Computed values

PBEsol gives In$_{2}$BSb$_{3}$ in No. 119 a volume of 28.4 Å³/atom.
r2SCAN predicts that Ti$_{3}$RhMn$_{2}$ in No. 123 (remark: doubtful) has a volume of 13.7 Å³/atom.
PET-OMAD-S (machine-learned potential) predicts that Au$_{2}$Hg$_{2}$Sc$_{2}$TeS$_{5}$ in No. 1 has a volume of 24.4 Å³/atom.
TM gives Ti$_{2}$IrAl$_{5}$ in No. 21 a volume of 15.0 Å³/atom.
PBEsol predicts that Na2PdS2 in Immm has a volume of 19.5 Å³/atom.
HSE06 predicts that barium aluminum niobate in No. 123 has a volume of 12.8 Å³/atom.
MACE-MPA-0 (machine-learned potential) predicts that Cu$_{2}$Ag$_{3}$ in No. 12 has a volume of 15.7 Å³/atom.
PBEsol predicts that WMoGeSi$_{3}$ in No. 123 has a volume of 13.7 Å³/atom.
vdW-DF3-opt1 gives BeZn4Se2Te3 in Cm a volume of 24.6 Å³/atom.
PBEsol gives TaRe$_{3}$ in No. 129 a volume of 15.3 Å³/atom.
r2SCAN gives AlSi in No. 11 a volume of 16.3 Å³/atom.
rev-vdW-DF2 predicts that HfV$_{3}$Ga$_{2}$C$_{2}$ in No. 156 has a volume of 13.0 Å³/atom.
r2SCAN predicts that ScCo2Sn in Fm-3m (at 10 GPa) has a volume of 13.9 Å³/atom. In experiments on ScCo2Sn (Fm-3m) at ambient pressure, the volume is 14.81 Å³/atom (diffraction).
r2SCAN gives YRu$_{2}$Si$_{2}$ in No. 69 a volume of 16.5 Å³/atom.
HSE06 predicts that Hg2GeSiAs4 in I-4 (-1% uniaxial strain along [001]) has a volume of 24.5 Å³/atom.
HISS predicts that In$_{2}$GaAl$_{2}$N$_{5}$ in No. 160 has a volume of 12.3 Å³/atom.
r2SCAN+D3(BJ)-ATM gives Hg$_{6}$S$_{2}$Te$_{3}$Se in No. 1 a volume of 30.7 Å³/atom.
r2SCAN predicts that MgBeCd$_{4}$Se$_{2}$Te$_{4}$ in No. 5 (uniaxial strain ε = -1% along [010]) has a volume of 30.2 Å³/atom.
PET-MAD-S 1.6 (machine-learned potential) predicts that VRu$_{2}$Si in No. 123 has a volume of 12.8 Å³/atom.
PBEsol gives KNa2Sb in Fm-3m (-1.6% biaxial strain in the (001) plane) a volume of 27.9 Å³/atom.
MACE-MPA-0+D3(BJ) (machine-learned potential) predicts that α-Bi$_{2}$SeO$_{5}$ in No. 39 has a volume of 16.1 Å³/atom. Measurements on it find a volume of 15.91 Å³/atom (293 K, diffraction).
non-SCC DFTB (tight binding) predicts that SiC in I212121 (at 10 GPa) has a volume of 11.5 Å³/atom. As measured, SiC (R3m) at ambient pressure has a volume of 10.36 Å³/atom (diffraction).
PBEsol predicts that BaSiS3 in C2/m has a volume of 24.2 Å³/atom.
MACE-MPA-0 (machine-learned potential) predicts that Zn$_{3}$TeS$_{2}$ in No. 24 (ε$_{biax}$ = +1% in the (001) plane) has a volume of 21.2 Å³/atom.
TPSS gives InZn in No. 227 a volume of 20.9 Å³/atom.
PBEsol predicts that GaAl$_{3}$N$_{3}$P in No. 8 has a volume of 12.9 Å³/atom.
PBEsol gives BaAuIn$_{2}$Si in No. 107 a volume of 24.4 Å³/atom.
r2SCAN-L predicts that Pd$_{3}$Mg in No. 139 has a volume of 15.5 Å³/atom.
r2SCAN predicts that B2AsP in P3m1 (4 + 4 superlattice) has a volume of 12.7 Å³/atom.
r2SCAN gives CsBiO$_{2}$ in No. 15 a volume of 24.6 Å³/atom.
PBEsol predicts that Mg$_{2}$CuInSe$_{4}$ in No. 8 has a volume of 25.1 Å³/atom.
LDA gives InGa$_{2}$Al$_{2}$Sb$_{5}$ in No. 44 a volume of 29.0 Å³/atom.